Simulation summary

Y4O [Pm-3m]; vdW-DF3-opt2; K_0 66 GPa
CaSe2 [#15]; PBE0; computed VBM–CBM gap 1.95 eV
AuIrTi4 [#123]; r²SCAN (remark: doubtful: the average over energy may be far from the value at the Fermi level itself, and can even change the other way); electronic density of states near the Fermi level (within about 0.2 eV) 0.452 states/eV per atom
BrClH2K4 [#10]; PBEsol+D3; K_0 14 GPa
scheelite-type ScVO4 [I41/a], +1.5% biaxial strain in the (001) plane; r²SCANh; average volume per atom 10.5 A^3/atom [measured: unstrained ScVO4 (I41/amd): volume 11.79 Å³/atom (296 K, diffraction)]
AsCTi2 [#160]; TPSS; ΔH_f -0.96 eV/atom
AlFeLa2O6 [#87]; r²SCAN (remark: not the ground state; without LO-TO splitting); top zone-centre optical mode 738 cm^-1
Rh2Sc2Zn [#71]; r²SCAN; ρ(300 K) 21.7 μΩ-cm
CdClO2P [#11]; HSE; computed VBM–CBM gap 3.25 eV
rhombohedral barium titanate, +1.5% [11-20] uniaxial strain; DFT-LDA; average volume per atom 12.5 A^3/atom [measured: unstrained BaTiO3 (R3m): volume 12.84 Å³/atom (diffraction)]
CaCu2S2 [P-3m1]; HSE; ΔH_f -1.12 eV/atom
BSe (boron monoselenide) [#166]; r²SCAN+D3(BJ) (remark: without LO-TO splitting); top zone-centre optical mode 1044 cm^-1
AsAu5Y [#123]; HISS; computed VBM–CBM gap 0.00 eV
AgCuZr [#107]; sX-LDA; computed VBM–CBM gap 0.00 eV
Al3PSb2 [#44]; GGA-PBEsol; average volume per atom 26.0 A^3/atom
BaAlGaPo4 [I222]; r²SCAN; average volume per atom 38.5 A^3/atom
K2NiO2Sr2Te2 [#139]; r²SCAN+rVV10 (remark: not the ground state); average volume per atom 23.2 A^3/atom
CsTe3V [#20], same cell size and shape as CsVSe3; GGA-PBEsol; electronic density of states near the Fermi level (within about 0.2 eV) 0.283 states/eV per atom
Al2CuW [#123]; GGA-PBEsol; electronic density of states near the Fermi level (within about 0.2 eV) 0.485 states/eV per atom; G_Hill 57.87 GPa; VRH Young's modulus 155.3 GPa; second-order elastic constant C11 303.6 GPa; second-order elastic constant C12 94.26 GPa; second-order elastic constant C13 123.8 GPa
RhW3 [#71]; PET-OMat-S (machine-learned potential); average volume per atom 15.8 A^3/atom
chalcopyrite magnesium silicon nitride [#122], +4.5% [110] uniaxial strain; PET-OMat-S (machine-learned potential); average volume per atom 10.9 A^3/atom
BiI2SbTe2 [#6]; r²SCAN+D3(BJ); highest zone-center phonon frequency of the computed cell 169.3 cm^-1; mixing energy relative to BiTeI and SbTeI in the P3m1 structure -0.646 meV per atom
Ag2GeS2Te [#44]; PBE0-1/3+SOC; average volume per atom 25.4 A^3/atom
Ca2Mg2S3Se [#38]; HSE; highest zone-center phonon frequency of the computed cell 350.2 cm^-1